Calculated properties

Calculations on Be$_{4}$Se$_{3}$O (P$\bar{4}$3m) with r2SCAN+D4 yield a static k value of 9.7. Calculations on ordered Hg$_{0.6}$Zn$_{0.4}$Se$_{0.4}$Te$_{0.6}$ (R3m) with HSE06 yield a cell volume per atom of 30.4 Å³ per atom. Calculations on TlInF2 (Imma) with LMBJ yield a m$_{e}$* of 0.38 m_e. Calculations on YNi3Zn2 (P6/mmm) with BEEF-vdW yield a formation energy per atom of -0.38 eV/atom. Calculations on PdSn (Cmcm) with PBEsol yield a DOS within ~0.2 eV of E$_{F}$ of 0.383 states/eV per atom and an average electron speed at the Fermi level of 7.526 10⁵ m/s. With r2SCAN+rVV10, we obtain for NiCrF$_{6}$ (R$\bar{3}$) (fixed NiMoF$_{6}$ cell) a magnetic moment per atom of 0.00 Bohr magnetons per atom. Calculations on Mg$_{2}$PdO$_{4}$ (Cmmm) with SCAN+rVV10 yield a calculated E$_{g}$ (direct) of 2.067 eV. Calculations on BaCuAl$_{6}$ (P4/mmm) with PET-OMAD-S (machine-learned potential) yield a bulk modulus K of 62 GPa. With HISS, we obtain for Lu2ZrIn (P4/mmm) (remark: without LO-TO splitting) a highest-frequency Γ mode without LO–TO splitting of 152 1/cm. Experiment gives unstrained NbN (Fm-3m) a volume of 10.57 Å³/atom (diffraction). With r2SCAN, we obtain for NbN (I4$_{1}$md) ((001)-plane biaxial strain: -2.4%) a cell volume per atom of 10.5 Å³ per atom. With rVV10, we obtain for PtTa$_{2}$S$_{4}$Se$_{2}$ (C2/m) a lowest Γ-point phonon frequency excluding acoustic modes (imaginary reported as negative) of 53.94 1/cm. With PET-OMat-S (machine-learned potential), we obtain for PbS$_{2}$ (Pa$\bar{3}$) a formation energy per atom of -0.30 eV/atom.